DFT results

| crystal | space group | system | functional | remark | result | experiment |
|---|---|---|---|---|---|---|
| ω-Zr | P6/mmm | (0001) surface, 8.4 Å film | DFT-PBE | - | electronic density of states near the Fermi level (within about 0.2 eV) 1.391 states/eV per atom | - |
| Al1 As1 In1 Sb1 | R3m | neutral In antisite on the As site (In_As), relative to the pure elements, supercell of 28 atoms | PW91 | doubtful: it includes the strain energy of another functional's geometry | E_f 0.96 eV | - |
| MgZnO2 | P3m1 | (11-20) surface, 9.9 Å film | PBEsol+D3 | - | electron affinity χ 3.47 eV | - |
| Cu3 S2 Se2 Ta1 | Cmm2 | - | DFT-r2SCAN | - | average bond length from Se to its 4 closest atoms 2.466 Å | - |
| In3Al5P8 | Cm | Ga substituting for Al (site 4 of 5), 1 in 10 | PET-OMat-S (machine-learned potential) | - | substitution energy E_sub 0.45 eV | - |
| Al3 Ir1 | R-3m | (11-20) surface plane, t_film = 7.2 Å | DFT-PBEsol | - | electronic density of states near the Fermi level (within about 0.2 eV) 0.542 states/eV per atom | - |
| rock-salt CaTe | Fm-3m | neutral Cu interstitial, 32-atom cell | HSEsol | - | computed largest eigenvalue gap in the neighborhood of the Fermi level 1.760 eV; computed electronic gap between occupied and empty levels 0.000 eV; max. atomic spin moment m_s 0.036 Bohr magnetons | undoped CaTe (Fm-3m): optical gap 4.1 eV |
| orthorhombic zinc monoantimonide | Pbca | (010) surface plane, t_film = 11.7 Å | DFT (LDA) | - | specific surface energy 0.51 J/m² | - |